Calculated properties

non-polar orthorhombic HfO₂ (space group Pbcn) (polar-phase (001) in-plane lattice, ε_∥ = -2%, this phase in its lowest-energy epitaxial orientation) was studied in HSE06 on r²SCAN+rVV10 geometries (remark: not checked against measurements), where its computed bandgap energy equals 6.64 eV.

Within r²SCAN+rVV10, ZrO₂:Ce (6.25 cat%) in the monoclinic P21/c phase (polar-phase (111) in-plane lattice, ε_∥ = -3%, this phase in its lowest-energy epitaxial orientation, single quasirandom Zr₃₀Ce₂O₆₄ supercell) (remark: not checked against measurements) is found to have a computed bandgap energy (counting any defect levels) of 2.50 eV.

a bilayer of WSSe (S-W-Se from the bottom) on MoSSe (S-Mo-Se from the bottom) in AbA BcB stacking (sites lettered from the bottom, anions in capitals, strained to a common lattice) was studied in HSE06 on r²SCAN+rVV10 geometries (remark: not checked against measurements), where its computed bandgap energy equals 1.60 eV.

layered hexagonal (held flat) AlN with Zr on 12.5% of the cation sites and compensating vacancies on 4.17% of the cation sites (stress-free, one quasi-random Al40Zr6N48 cell) was studied in r²SCAN (remark: the same calculation in HSE06 missed its lab check), where its computed bandgap energy (counting any defect levels) equals 2.58 eV.

Within HSE06 on r²SCAN+rVV10 geometries, w-GaN:Sc with Sc at 8.33% of cation sites ((0001) film, in-plane biaxial strain +1%, a single quasi-random Ga₄₄Sc₄N₄₈ configuration) (remark: this method missed its lab check) is found to have a computed bandgap energy (counting any defect levels) of 3.28 eV.

Within HSE06 on r²SCAN+rVV10 geometries, zinc- and molybdenum-codoped wurtzite AlN, with 6.25% and 2.08% of cation sites occupied, respectively (fully relaxed, single Al₄₄Zn₃MoN₄₈ SQS) (remark: this method missed its lab check) is found to have a computed bandgap energy (counting any defect levels) of 2.14 eV.

zinc- and tantalum-codoped wurtzite AlN, with 8.33% and 4.17% of cation sites occupied, respectively (cell relaxed to zero stress, single Al₄₂Zn₄Ta₂N₄₈ SQS, lowest-energy polarization inversion path found with no imposed uniformity, 48 f.u.) was studied in HSE06 on r²SCAN+rVV10 geometries, where its computed bandgap energy (at the transition state) equals 3.76 eV.

Within HSE06 on r²SCAN+rVV10 geometries, magnesium- and zirconium-codoped wurtzite AlN, with 25% and 25% of cation sites occupied, respectively (cell relaxed to zero stress, single Al₂₄Mg₁₂Zr₁₂N₄₈ SQS, lowest-energy polarization inversion path found with no imposed uniformity, 48 f.u.) is found to have a computed bandgap energy (at the transition state) of 2.00 eV.

Ga-substituted m-phase ZrO₂ (P21/c) with a Ga cation fraction of 6.25% and a compensating O-vacancy fraction of 1.56% (polar-phase (001) in-plane lattice, ε_∥ = -2%, this phase in its lowest-energy epitaxial orientation, single quasirandom Zr₃₀Ga₂O₆₃ supercell) was studied in GGA-PBEsol (remark: not checked against measurements), where its computed bandgap energy (counting any defect levels) equals 3.53 eV.

Within DD-PBE0 on r²SCAN+rVV10 geometries, Ruddlesden-Popper Sr₂TiO₄ with Ti-site Zr substitution (x = 2/4 per formula unit) (lowest-energy arrangement identified, zero stress, space group P21/c) (remark: not checked against measurements) is found to have a computed bandgap energy of 4.57 eV.

Within HSE, Nd-substituted m-phase ZrO₂ (P21/c) with a Nd cation fraction of 6.25% and a compensating O-vacancy fraction of 1.56% (fully relaxed, single Zr₃₀Nd₂O₆₃ SQS) (remark: not checked against measurements; 4f levels left out) is found to have a computed bandgap energy (counting any defect levels) of 5.01 eV.

Within HSE06 on r²SCAN+rVV10 geometries, calcium and silicon co-doped AlN, hexagonal BN-like polymorph with planarity enforced, 8.33% and 8.33% of cation sites respectively (epitaxial constraint: wurtzite-phase (0001), biaxial strain +3%, single quasirandom configuration, Al₄₀Ca₄Si₄N₄₈) (remark: this method missed its lab check) is found to have a computed bandgap energy (counting any defect levels) of 4.22 eV.

a parallel heterobilayer of PtSe₂ on HfS₂ with AbC BcA stacking (stacking written from the bottom layer up, anion sites capitalized, lattice mismatch fully accommodated by strain) was studied in optB86b-vdW (remark: not checked against measurements), where its computed bandgap energy equals 0.49 eV.

a stack of MoS2, MoS2 and WS2 (bottom to top) in AbA BcB CbC stacking (stacking written from the bottom layer up, anion sites capitalized, lattice mismatch fully accommodated by strain) was studied in HSE06 on r²SCAN+rVV10 geometries (remark: not checked against measurements), where its computed bandgap energy equals 1.52 eV.

Within HSE06 on r²SCAN+rVV10 geometries, Dy-substituted m-phase ZrO₂ (P21/c) with a Dy cation fraction of 12.5% and a compensating O-vacancy fraction of 3.12% (fully relaxed, single Zr₂₈Dy₄O₆₂ SQS) (remark: not checked against measurements; 4f levels left out) is found to have a computed bandgap energy (counting any defect levels) of 5.07 eV.

Within r²SCAN, tetragonal (P42/nmc) Hf0.5Zr0.5O2 with Sr on 6.25% of the cation sites and compensating vacancies on 3.12% of the O sites (stress-free, one quasi-random Hf15Zr15Sr2O62 cell) (remark: not checked against measurements; the tetragonal cell is distorted, and is tetragonal only on average) is found to have a computed bandgap energy (counting any defect levels) of 4.43 eV.

antipolar orthorhombic (Pbca) ZrO₂ doped with 12.5 cat.% Lu, charge-compensated by oxygen vacancies on 3.12% of the O sites (fully relaxed, single Zr₂₈Lu₄O₆₂ SQS) was studied in r²SCAN+rVV10 (remark: not checked against measurements), where its computed bandgap energy (counting any defect levels) equals 4.18 eV.

Within HSE06 on r²SCAN+rVV10 geometries, non-polar orthorhombic (Pbcn) HfO2 with Ba on 3.12% of the cation sites and compensating vacancies on 1.56% of the O sites (clamped to the polar phase's (001) plane at 0% biaxial strain, in its own lowest orientation, one quasi-random Hf31BaO63 cell) (remark: not checked against measurements) is found to have a computed bandgap energy (counting any defect levels) of 5.60 eV.

magnesium- and tungsten-codoped wurtzite AlN, with 12.5% and 4.17% of cation sites occupied, respectively (fully relaxed, single Al₄₀Mg₆W₂N₄₈ SQS) was studied in HSE (remark: this method missed its lab check), where its computed bandgap energy (counting any defect levels) equals 2.61 eV.

polar orthorhombic (space group No. 29) Hf₀.₅Zr₀.₅O₂ with Al on 6.25% of cation sites, compensating V_O on 1.56% and uncompensated V_O on 3.12% of O sites (fully relaxed, single Hf₁₅Zr₁₅Al₂O₆₁ SQS) was studied in r²SCAN (remark: not checked against measurements), where its computed bandgap energy (counting any defect levels) equals 1.54 eV.

polar orthorhombic (Pca2_1) HfO₂, Y on 6.25% of cation sites, Sc on 6.25% of cation sites, compensating O vacancies on 3.12% of O sites (σ = 0, one Hf₂₈Y₂Sc₂O₆₂ SQS supercell, coherent polarization reversal with polar/spacer layer exchange) was studied in HSE06 on r²SCAN+rVV10 geometries, where its computed bandgap energy (at the transition state) equals 5.76 eV.

Within DD-PBE0 on r²SCAN+rVV10 geometries, rutile TiO₂ with 2 Ti replaced by Al and 2 O by F in a supercell of 8 formula units (lowest-energy config. found, stress = 0, SG Cm) (remark: not checked against measurements) is found to have a computed bandgap energy of 3.90 eV.

Within HSE06 on r²SCAN+rVV10 geometries, P42/nmc-phase Hf₀.₅Zr₀.₅O₂ whose cation sites are 6.25% Gd and whose O sites are 1.56% vacant, the vacancies compensating the dopant (fully relaxed, single Hf₁₅Zr₁₅Gd₂O₆₃ SQS) (remark: not checked against measurements; 4f levels left out) is found to have a computed bandgap energy (counting any defect levels) of 5.75 eV.

Within GGA-PBEsol, baddeleyite-type (P21/c) ZrO₂ with 6.25% of O sites left empty and no charge compensation of the vacancies (fully relaxed Zr₃₂O₆₀ supercell) (remark: not checked against measurements) is found to have a computed bandgap energy (counting any defect levels) of 0.53 eV.

cubic rocksalt (B1) AlN with 4.17% indium substitution on the cation sublattice (fully relaxed, single Al₄₆In₂N₄₈ SQS) was studied in r²SCAN+rVV10 (remark: the same calculation in HSE06 missed its lab check), where its computed bandgap energy (counting any defect levels) equals 5.16 eV.

Within HSE06 on r²SCAN+rVV10 geometries, w-GaN:Sc with Sc at 16.7% of cation sites, filling adjacent (0001) cation layers successively (fully relaxed Ga₄₀Sc₈N₄₈ supercell) (remark: this method missed its lab check) is found to have a computed bandgap energy (counting any defect levels) of 3.40 eV.

Within HSE06 on r²SCAN+rVV10 geometries, polar o-HfO₂ with 3.12% of the cations replaced by Ca and 1.56% of the O sites left vacant as compensation ((001) film, in-plane biaxial strain -3%, a single quasi-random Hf₃₁CaO₆₃ configuration) (remark: not checked against measurements) is found to have a computed bandgap energy (counting any defect levels) of 5.22 eV.

Within GGA-PBEsol, anatase TiO2 with 2 Al for Ti and 1 O vacancy in 8 formula units (one quasi-random cell, stress-free, space group P-1) (remark: not checked against measurements; the anatase cell is partly reconstructed) is found to have a computed bandgap energy of 2.77 eV.

HfO₂:Sn (6.25 cat%) in the monoclinic P21/c phase (polar-phase (001) in-plane lattice, ε_∥ = -2%, this phase in its lowest-energy epitaxial orientation, single quasirandom Hf₃₀Sn₂O₆₄ supercell) was studied in r²SCAN (remark: not checked against measurements), where its computed bandgap energy (counting any defect levels) equals 4.45 eV.

Experimentally, TaNaO3 (Pnma) has an optical gap of 4.0 eV (at room temperature, from the onset of optical absorption). Within HSE06 on r²SCAN+rVV10 geometries, orthorhombic TaNaO₃ (Pnma) is found to have a computed bandgap energy of 4.28 eV.

O-deficient La-doped monoclinic ZrO₂ (P21/c), 6.25% of cations replaced by La, 1.56% of O sites vacant to balance the dopant and 3.12% more vacant and uncompensated (fully relaxed, single Zr₃₀La₂O₆₁ SQS) was studied in GGA-PBEsol (remark: not checked against measurements), where its computed bandgap energy (counting any defect levels) equals 0.44 eV.

Within r²SCAN, cubic zinc-blende AlN with 16.7% of the cations substituted by B and 16.7% by Y (fully relaxed, single Al₃₂B₈Y₈N₄₈ SQS) (remark: the same calculation in HSE06 missed its lab check) is found to have a computed bandgap energy (counting any defect levels) of 2.27 eV.